{"formula": "AgSbSe2S", "sg": "Cmc21", "xc": "MACE-MPA-0 (machine-learned potential)", "remark": "doubtful: the cell and its end members may not have kept one structure", "mixing enthalpy with respect to Cmcm AgSbSe3 and Cmcm AgSbS3 [meV atom⁻¹]": 19.05}
{"formula": "ferroelectric orthorhombic HfO2", "case": "[010] axis strained uniaxially by -2%", "xc": "DFT-r2SCAN", "remark": "without LO-TO splitting", "highest phonon wavenumber at q = 0 (without LO–TO splitting) [cm-1]": 769, "lab value": "unstrained HfO2 (P21/c): highest zone-centre phonon = 773 cm⁻¹ (Raman scattering)"}
{"formula": "Rb2SrCd2S4", "sg": "C2/m", "case": "+2% biaxial strain in the (001) plane, other dimensions held", "xc": "DFT-PBEsol", "static dielectric constant κ": 11.7}
{"formula": "LiSr2NSe", "sg": "P4/mmm", "xc": "DFT-HSE06", "calculated band gap Eg [eV]": 1.12}
{"formula": "YTlSe2", "sg": "P63/mmc", "case": "+2% biaxial strain in the (0001) plane", "xc": "WC", "calculated direct gap Eg,dir [eV]": 1.789}
{"formula": "SrAs2O6", "sg": "C2/m", "xc": "DFT-PBEsol", "heat of formation [eV/atom]": -1.70}
{"formula": "B2 VRu", "sg": "Pm-3m", "case": "+2% biaxial strain in the (110) plane", "xc": "DFT-HSE06", "average DOS within approximately ±0.2 eV of the Fermi level [states/eV per atom]": 1.122, "average electron speed at the Fermi level [10⁵ m/s]": 4.136, "energy relative to the unstrained structure [meV atom⁻¹]": 6.831, "direction-averaged in-plane stress σip (positive for tension) [GPa]": 5.281}
{"formula": "ThSi2-type YSi2", "sg": "I41/amd", "case": "biaxially strained by +1.5% in the (110) plane", "xc": "DFT-r2SCAN", "calculated band gap Eg [eV]": 0.00, "lab value": "unstrained YSi2 (phase not stated): band gap = 0 eV (metallic, no gap)"}
{"formula": "In2CF2", "sg": "P-3m1", "xc": "optB88-vdW", "V/N [A^3/atom]": 13.8}
{"formula": "MgSe", "sg": "R3m", "xc": "PET-OMAD-S (machine-learned potential)", "compression modulus [GPa]": 46, "lab value": "MgSe (Fm-3m): bulk modulus = 62.8 GPa (powder, energy-dispersive X-ray diffraction under pressure)"}
{"formula": "Mg5ZnO6", "sg": "P4/mmm", "case": "at 3 GPa", "xc": "DFT-HSE06", "calculated band gap Eg [eV]": 4.81}
{"formula": "Ca2Zn2SeTe3", "sg": "Cm", "xc": "DFT (LDA)", "remark": "doubtful: it includes the strain energy of another functional's geometry", "heat of formation [eV/atom]": -0.94}
{"formula": "Ti4AuCu", "sg": "P4/mmm", "xc": "DFT-PBEsol", "remark": "without LO-TO splitting", "highest phonon wavenumber at q = 0 (without LO–TO splitting) [cm-1]": 301}
{"formula": "Mg2SiO4", "sg": "I-42d", "case": "at p = 3 GPa", "xc": "rigid-ion Morse (force field)", "remark": "doubtful: it relaxed to a cell whose proportions differ from the given one's by over 8%", "V/N [A^3/atom]": 11.3, "lab value": "Mg2SiO4 (Pnma) at ambient pressure: volume = 10.34 Å³/atom (diffraction)"}
{"formula": "Sr2ZnPbS4", "sg": "P2/m", "xc": "rev-vdW-DF2", "hole conductivity effective mass (directional harmonic mean) [m₀]": 0.678}
{"formula": "Gd2O2S", "sg": "P-3m1", "case": "on the lattice of Er2O2S", "xc": "SevenNet-0 (machine-learned potential)", "remark": "without LO-TO splitting", "highest phonon wavenumber at q = 0 (without LO–TO splitting) [cm-1]": 436}
{"formula": "TiNbZn2", "sg": "P4/mmm", "case": "+2% axial strain along [100] at fixed cross-section", "xc": "HSE12", "average DOS within approximately ±0.2 eV of the Fermi level [states/eV per atom]": 0.425, "average electron speed at the Fermi level [10⁵ m/s]": 5.700, "energy relative to the unstrained structure [meV atom⁻¹]": 4.093, "uniaxial stress σ (positive in tension) [GPa]": 4.148}
{"formula": "NbPt3", "sg": "Pm-3m", "xc": "PBEsol+DMFT", "maximum PM-phase persistent d-shell moment [Bohr magnetons]": 0.371, "largest instantaneous d-electron local moment [Bohr magnetons]": 1.744, "QP mass enhancement": 1.170}
{"formula": "full-Heusler MnRh2Sb", "sg": "Fm-3m", "xc": "DFT-r2SCAN", "magnetization M [μB per atom]": 1.38}
{"formula": "FrPtCl6", "sg": "R-3m", "xc": "DFT-r2SCAN", "θD from the mean sound velocity [K]": 91.12}
{"formula": "Co2Pt2IrAl", "sg": "P4mm", "xc": "DFT-PBEsol", "magnetization M [μB per atom]": 0.57}
{"formula": "BTaO4", "sg": "F-43m", "xc": "DFT (LDA)", "heat of formation [eV/atom]": -2.82}
{"formula": "BaSrCu3O5", "sg": "Amm2", "case": "-1% biaxial strain in the (001) plane", "xc": "DFT-r2SCAN", "distance from oxygen to the furthest atom in its first coordination sphere [Å]": 2.028, "relative change in the (001) interplanar spacing [%]": 0.831}
{"formula": "Sr2Ag2AsPO8", "sg": "Amm2", "case": "[010] axis strained uniaxially by +1%", "xc": "DFT-HSE06", "calculated direct gap Eg,dir [eV]": 4.233}
{"formula": "Hg3Cd2Se5", "sg": "R3m", "case": "fixed Hg3Zn2Se5 cell", "xc": "r²SCANh", "calculated band gap Eg [eV]": 0.43}
{"formula": "LuAgZn2", "sg": "Fm-3m", "xc": "HISS+SOC", "calculated band gap Eg [eV]": 0.00}
{"formula": "SrAgAl6", "sg": "P4/mmm", "xc": "DFT-PBEsol", "wavenumber of the lowest-lying optical phonon at the Brillouin zone centre (negative if imaginary) [cm-1]": 72.44, "phonon-limited basal-plane resistivity at 300 K [μΩ cm]": 14.50, "phonon-limited resistivity along the c axis at 300 K [μΩ cm]": 25.67, "electron-phonon coupling strength λ": 0.356, "electron mean free path λ (300 K) [nm]": 11.54}
{"formula": "CaMg2BiAs", "sg": "P3m1", "xc": "DFT-PBEsol", "remark": "without LO-TO splitting", "highest phonon wavenumber at q = 0 (without LO–TO splitting) [cm-1]": 259}
{"formula": "Mg2LaYSc2Pt4", "sg": "C222", "xc": "DFT-r2SCAN", "V/N [A^3/atom]": 21.3}
{"formula": "GaAl6BN8", "sg": "P-4m2", "case": "biaxially strained by +2% in the (001) plane", "xc": "M06-HF", "calculated direct gap Eg,dir [eV]": 9.683}
{"formula": "Rh4As4SeS3", "sg": "R3", "xc": "DFT-HSE06", "ρ [g/cm^3]": 7.489, "mean nearest-neighbour distance [Å]": 2.348, "cell parameter a [Å]": 8.248, "unit-cell parameter c [Å]": 10.01, "mean interatomic distance between sulfur and its 4 nearest neighbouring atoms [Å]": 2.386, "mean interatomic distance between selenium and its 4 nearest neighbouring atoms [Å]": 2.432}
{"formula": "alpha-Ta2C", "case": "[11-20]–[1-100] shear strain: +2.4%", "xc": "MACE-MPA-0 (machine-learned potential)", "remark": "without LO-TO splitting", "highest phonon wavenumber at q = 0 (without LO–TO splitting) [cm-1]": 585}